DFT results

Cu3Sn(111) surface (Pm-3m), 8.8 Å slab | HSE | density of states within about 0.2 eV of the Fermi energy 0.310 states/eV per atom
RbMnP (P4/nmm) | HSE | density of states within about 0.2 eV of the Fermi energy 0.449 states/eV per atom | spin polarisation of the electronic states near the Fermi level 16.09 % | largest local magnetic moment (spin contribution) 3.644 μB; vs observed: ordered moment 3.87 μB (powder, for Mn, 12.5 K, neutron diffraction)
LiAgCu16 (C2/m) | PET-MAD-S 1.6 (machine-learned potential) | bulk elastic modulus 121 GPa
Bi (P63/mmc) | r²SCAN | a 5.406 Å | lattice parameter c 7.114 Å | crystal density 7.711 g/cm3 | mean nearest-neighbour (NN) spacing 3.034 Å | minimum interatomic distance 3.034 Å; vs observed: Bi (native bismuth, R-3m): density 9.8 g/cm³
Al2O3 (C2/c), (010) surface, 5.7 Å film | HSEsol | computed minimum direct energy gap 5.055 eV; vs observed: bulk Al2O3 (hR10, R-3c): band gap 8.7 eV (ceramic, >99% purity)
CrMn2C(110) surface (Cmcm), 12.6 Å slab | r²SCAN (remark: doubtful) | net magnetization 1.0 μB per atom
Ba4Zn2BiSb3 (Cm) | HSE | ΔH_mix relative to Ba2ZnBi2 (Cmc21) and Ba2ZnSb2 (Cmc21) 0.050 meV per atom
Fe3PtPd2 (Pmmm) | BEEF-vdW | net magnetization 1.6 μB per atom
NdAgSn (P63mc) | GGA-PBEsol | atomic volume 25 A^3/atom
Rb2PdO2 (Cmc21), Ba-on-Rb substitution (4-fold site), substituted fraction x = 1/12 | MACE-MPA-0 (machine-learned potential) | substitution energy E_sub -1.4 eV
Ru2GeSi(001) surface (P21), 9.5 Å slab | LDA (remark: doubtful: it includes the strain energy of another functional's geometry) | surface energy σ 2.6 J/m²
SrTiSb2 (R-3m) | GGA-PBEsol | minimum optical phonon frequency ω_min at the Γ point (imaginary modes negative) 108.9 1/cm
Cs2HOCl (P21/m) | revTPSS (remark: doubtful) | direction-averaged hole mass m_h (harmonic mean) 4.427 mₑ
Zr5V2C2N5 (P1), neutral N vacancy (site 5 of 5), supercell size: 28 atoms, reference: pure elements | SevenNet-l3i5 (machine-learned potential) | energy of formation 3.5 eV
La2Rh2In3(100) surface (C2/m), 9.4 Å slab | r²SCAN | surface energy σ 0.9 J/m²
ZrTeS4 (P2/m), 2D form, 2-layer-thick film | rVV10 | ionization potential 6.3 eV
Ti2TaSb(110) surface (P4/mmm), 7.3 Å slab | r²SCAN | computed E_gap 0.0 eV
PrZnSbO (P4/nmm) | TPSSh | computed maximum gap around the Fermi energy 0.651 eV | computed E_gap (HOMO-LUMO) 0.651 eV | largest local magnetic moment (spin contribution) 1.883 μB
ScPtPdNi (Pmmm), neutral Ni vacancy, supercell size: 32 atoms, reference: pure elements | r²SCAN | energy of formation 1.2 eV
YbAuSb, slab model of the (10-10) surface, with a thickness of about 8 Å | GGA-PBEsol (remark: doubtful: the average over energy may be far from the value at the Fermi level itself, and can even change the other way) | density of states within about 0.2 eV of the Fermi energy 3.686 states/eV per atom
BaY2NiO5 (Immm) | r²SCAN (remark: not the ground state) | net magnetization 0.2 μB per atom
InAl2PSb2(11-20) surface (P3m1), 10.7 Å slab | MS-B86bl (remark: doubtful: it includes the strain energy of another functional's geometry) | surface energy σ 0.4 J/m²
MoAl5 (P6322), Sn-on-Al substitution (site 2 of 3), substituted fraction x = 1/30 | TM | density of states within about 0.4 eV of the Fermi energy 0.203 states/eV per atom
RbNaMgO2(001) surface (C2/c), 4.6 Å slab | GGA-PBEsol | surface energy σ 0.7 J/m²
Al2PSb(110) surface (Pmc21), 10.6 Å slab | r²SCAN | EA 3.8 eV
CuVO3(010) surface (Cm), 7.8 Å slab | GGA-PBEsol | EA 4.9 eV
La8Ge5Te (I-4), Pb-on-Ge substitution (site 1 of 2), substituted fraction x = 1/10 | optPBE-vdW | substitution energy E_sub 0.7 eV
Cd5ZnSe2Te4 (P3m1), neutral Se vacancy (site 1 of 2), supercell size: 48 atoms, reference: pure elements | GGA-PBEsol | energy of formation 2.7 eV
USb(001) surface (Fm-3m), 9.1 Å slab | PBEsol+SOC | surface energy σ 0.9 J/m²
Cd2HgTe3(110) surface (Cmc21), 13.8 Å slab | r²SCAN | EA 4.1 eV
CdZn4SeTe4 (Cm), Hg-on-Cd substitution, substituted fraction x = 1/5 | GGA-PBEsol | substitution energy E_sub 0.6 eV
MoNi3 (P63/mmc), neutral Ni vacancy, 24-atom supercell | r²SCAN | mean outward displacement of first-shell atoms from the defect site -0.022 Å | maximum displacement of a host atom from its unrelaxed position 0.096 Å